formula, symmetry, case, measured, functional, remark, result
Hg4As5P3, P1, -, -, HISS, doubtful, reciprocal of the direction-averaged inverse hole effective mass 0.494 mₑ
Sr2H2BrI, P4mm, -, -, PBEsol+D3(BJ), without LO-TO splitting, ω_max(Γ) 939 cm^-1
Mo3Ru2Cu3, Amm2, -, -, PBEsol, -, V/N 14 Å³/atom
HgCd4Se2Te3, R3m, -, -, r2SCAN, -, V/N 33 Å³/atom
Ba2TiTaO6, Fm-3m, -, -, r2SCAN, -, calculated band gap 0.0 eV
BaLaSi2Ge2, P-3m1, on the lattice of BaLaAl2Ge2, -, PBEsol, -, ρ_0 × λ (∥ c) 23.28 10⁻¹⁶ Ω m²
Pd2CuIn, I4/mmm, -, -, r2SCAN, -, frequency of the lowest Γ-point optical mode (negative values denote imaginary frequencies) 118.2 cm^-1; phonon-limited basal-plane resistivity at 300 K 4.632 micro-ohm cm; phonon-limited resistivity along the c axis at 300 K 2.478 micro-ohm cm; λ 0.150; mean free path of electrons at 300 K 32.48 nm
D019 titanium trialuminide, -, -, TiAl3 (I4/mmm): formation enthalpy -142.26 kJ/mol (298 K), r2SCAN, -, formation energy per atom -0.4 eV atom⁻¹
Cu2OSe, I-42d, -, -, PBEsol, without LO-TO splitting, ω_max(Γ) 471 cm^-1
NaAuS2, C2/m, -, -, PET-OMAD-S (machine-learned potential), -, V/N 22 Å³/atom
Cd2Zn5S7, R3m, -, -, HSE06, -, calculated minimum direct band gap 2.582 eV
ZrTaMn2, Cmmm, -, -, r2SCAN, -, electronic density of states near the Fermi level (within about 0.4 eV) 0.729 states/eV per atom; spin polarisation near the Fermi level -50.92 %; highest Gamma-point phonon wavenumber of the calculated cell 273.2 cm^-1; largest local magnetic moment (spin contribution) 0.555 μ_B
beta-As2Te3, R-3m, +0.8% biaxial strain in the (0001) plane, -, BEEF-vdW, -, strain energy per atom 0.852 meV atom⁻¹; mean biaxial stress (tension positive) 0.566 GPa
Hf4Ge3C, Pm-3m, -, -, r2SCAN, -, electronic density of states near the Fermi level (within about 0.4 eV) 0.195 states/eV per atom
RbLiCdSeS, C222_1, -, -, PET-OMAD-S (machine-learned potential), -, formation energy per atom -1.0 eV atom⁻¹
Cd6HfO8, Fm-3m, -, -, r2SCAN, -, reciprocal of the direction-averaged inverse hole effective mass 0.863 mₑ
CoV, Pm-3m, -, -, optB88-vdW+SOC, -, electronic density of states near the Fermi level (within about 0.2 eV) 1.086 states/eV per atom; largest local magnetic moment (spin contribution) 1.175 μ_B; maximum on-site orbital magnetic moment (absolute value) 0.039 μ_B
Zn4Te3Se, Amm2, -, -, r2SCAN+D3(BJ)-ATM, -, effective mass of electrons 0.16 mₑ
PbZnTe2, P-4m2, -, -, PBEsol, -, formation energy per atom -0.2 eV atom⁻¹
BaAuO2, C2/m, -, -, PBEsol, -, calculated minimum direct band gap 1.456 eV
Pb2HgZn3O6, P3m1, -, -, r2SCAN, -, effective mass of electrons 0.19 mₑ
Ta2FeCoPt4, Cmmm, -, -, PBEsol, -, electronic density of states near the Fermi level (within about 0.2 eV) 0.659 states/eV per atom; spin polarisation near the Fermi level -49.63 %; G_H 134.4 GPa; Hill Young's modulus E_H 346.4 GPa; largest local magnetic moment (spin contribution) 2.242 μ_B; Poisson's ratio (Voigt–Reuss–Hill average) 0.289
NbTiSi, Fmmm, -, -, PBEsol, -, frequency of the lowest Γ-point optical mode (negative values denote imaginary frequencies) 156.0 cm^-1; λ 0.363; mean free path of electrons at 300 K 4.678 nm
CuCd2InSe4, Cm, +2% biaxial strain in the (010) plane, -, r2SCAN, -, maximum first-shell Cd–neighbour separation r_max 2.728 angstrom; perpendicular strain ε_⊥ along the (010) normal -1.851 %
CuAgN2C2O2, C2/m, -, -, DD-r2SCANH, -, calculated band gap 4.1 eV
Ruddlesden-Popper dibarium stannate, I4/mmm, uniaxial [100] strain of +1.5%, -, GW (G₀W₀@HSE06), -, calculated band gap 4.9 eV
RhNi2Ag3, P4/mmm, -, -, HSE06, doubtful, formation energy per atom 0.2 eV atom⁻¹
Mg5Se4Te, R3m, -, -, r2SCAN-L, -, V/N 27 Å³/atom
trigonal elemental selenium, P3_121, "biaxial ε_∥ = +1.6%, (11-20) plane", unstrained Se (P3221): smallest direct gap 1.95 eV (at an unstated temperature), r2SCAN+rVV10, -, calculated minimum direct band gap 0.995 eV
RbAgF2, R-3m, -, -, r2SCAN, -, V/N 24 Å³/atom
MgCu2Ga, P4/mmm, -, -, SCAN, doubtful: it relaxed to a cell whose proportions differ from the given one's by over 8%, formation energy per atom -0.1 eV atom⁻¹
HfSe2BrCl, P1, -, -, PET-OMAD-S+D3(BJ) (machine-learned potential), -, formation energy per atom -1.3 eV atom⁻¹